First-principles data

The neutral point defect V_S (site 2 of 2) in a sheet of Al4TeSeS2 (32-atom supercell) was studied in LAK (remark: doubtful), where its ionization potential (IP) equals 5.56 eV.

2H-MoTe2 was studied in r2SCAN (remark: doubtful: it includes the strain energy of another functional's geometry), where its heat of formation equals -0.33 eV/atom. In the lab, MoTe2 (P21/m) shows a formation enthalpy of -84 kJ/mol (powder, 298.15 K, quoted from O'Hare and Hope).